First-principles data

Formula & Symmetry & System & Theory & Remark & Result & experimental value \\
\hline
Li4MgZnSiGeO8 & Pm & at 1.5 GPa & r2SCAN+D3(BJ) & - & average volume per atom 10.1 Å³ per atom & - \\
Ga2 Ge1 O7 Si1 & Cm & - & PBE & - & average volume per atom 11.5 Å³ per atom & - \\
Cd5 S1 Se2 Te2 & Imm2 & - & PBEsol & - & effective mass of electrons 0.05 mₑ & - \\
Al2 Lu1 O6 Sc1 & P$\bar{3}$m1 & - & rSCAN & doubtful: it includes the strain energy of another functional's geometry & enthalpy of formation -3.67 eV per atom & - \\
Se2 Ta1 Te2 Ti1 & P$\bar{6}$m2 & - & rVV10 & - & electronic DOS in a window of about ±0.2 eV centered on the Fermi energy 0.750 states/eV per atom & - \\
Cu1 Li3 & Pm$\bar{3}$m & - & PBEsol & without LO-TO splitting & highest phonon wavenumber at q = 0 (without LO–TO splitting) 429 1/cm & - \\
strontium manganite & I4/mcm & - & PET-OMat-S (machine-learned potential) & - & average volume per atom 11.7 Å³ per atom & SrMnO3 (P63/mmc): volume = 11.64 Å³/atom (diffraction) \\
lanthanum metaborate & C2 & - & r²SCAN & - & calculated minimum direct energy gap 5.529 eV & - \\
C1 Ge1 Pb2 & P3m1 & - & PET-MAD-S 1.6 (machine-learned potential) & - & compression modulus 55 GPa & - \\
Pb1 Te2 Zn1 & R$\bar{3}$m & - & PET-OMAD-S (machine-learned potential) & - & frequency of the lowest Γ-point optical mode (negative values denote imaginary frequencies) 29.33 1/cm & - \\
Cd1 O6 Sn2 Zn1 & R3 & at the lattice parameters of CdZnGe$_2$O$_6$ & PBEsol & - & effective mass of electrons 0.24 mₑ & - \\
sodium hydride & Fm$\bar{3}$m & +1% biaxial strain parallel to (001) & GW (G₀W₀@PBEsol) & - & calculated band-gap energy 5.90 eV & - \\
Ba4Cu2O3Se3 & Cm & - & PBE & - & orientationally averaged effective hole mass (harmonic average) 0.339 mₑ & - \\
cadmium metasilicate & C2/m & (100)-plane biaxial strain: -4.5%, cell clamped out of plane & PBE & - & mean NN distance 1.727 Å; smallest first-neighbour distance of cadmium 2.135 Å; distance from Cd to its farthest first-shell neighbor 2.740 Å & - \\
Al1 Ga1 Lu2 O6 & R3 & - & PBEsol & - & enthalpy of formation -2.93 eV per atom & - \\
LiBr & F-43m & - & r²SCAN & - & average volume per atom 25.3 Å³ per atom & LiBr (Fm-3m): volume = 20.81 Å³/atom (diffraction) \\
Se6 Sn1 W1 Zr1 & P3m1 & at p = 6 GPa & LDA & - & calculated band-gap energy 0.00 eV & - \\
Ce2 S2 Te1 & P$\bar{3}$m1 & - & HSEsol & - & largest atomic spin magnetic moment 0.972 μ_B & - \\
Ca2 F1 Sb1 & R$\bar{3}$m & - & LDA & - & calculated minimum direct energy gap 0.727 eV & - \\
alpha-LiAlO2 & R-3m & -1% uniaxial strain along [0001] & PBE & - & static dielectric constant 12.0 & - \\
Mo3 O12 W1 & Pm & - & rev-vdW-DF2 & - & calculated minimum direct energy gap 2.245 eV & - \\
RuMoN2 & R-3m & at 8 GPa & LDA & - & average volume per atom 9.4 Å³ per atom & - \\
W2CoSi & F-43m & - & RPBE & - & enthalpy of formation 0.13 eV per atom & - \\
Al1 In2 O6 Sc1 & P$\bar{6}$m2 & - & LDA & - & effective mass of electrons 0.29 mₑ & - \\
gamma-Zn$_3$P$_2$O$_8$ & - & uniaxial strain ε = -1% along [010] & LDA & - & calculated band-gap energy 3.89 eV & - \\
Ga4 S2 Se1 Te1 & P3m1 & (0001)-plane biaxial strain: +1.6%, cell clamped out of plane & HSE06@PBE & - & calculated band-gap energy 1.03 eV & - \\
KLaZr2O6 & I-42m & +4.5% biaxial strain in the (100) plane & PBEsol & - & c lattice constant 8.768 Å; crystal density 5.287 g/cm³; mean NN distance 2.211 Å; smallest first-neighbour distance of oxygen 2.087 Å; distance from O to its farthest first-shell neighbor 2.228 Å; strain perpendicular to the (100) plane -4.046 % & - \\
WMoS3Se & - & sheet & PBE & doubtful & IP 5.49 eV & - \\
B1 In5 P6 & Cm & - & r²SCAN & - & enthalpy of formation -0.26 eV per atom & - \\
chromium mononitride & I4/mmm & at p = 10 GPa & r²SCAN & doubtful & electronic DOS in a window of about ±0.4 eV centered on the Fermi energy 0.152 states/eV per atom & - \\
Re2 S3 Se3 W1 & - & freestanding sheet & HSE06@PBE & doubtful & EA 4.02 eV & - \\
3C-silicon carbide & F$\bar{4}$3m & +2.25% biaxial strain parallel to (110) & r²SCAN & - & strain energy per atom 18.34 meV/atom; average in-plane stress (tensile positive) 12.27 GPa & - \\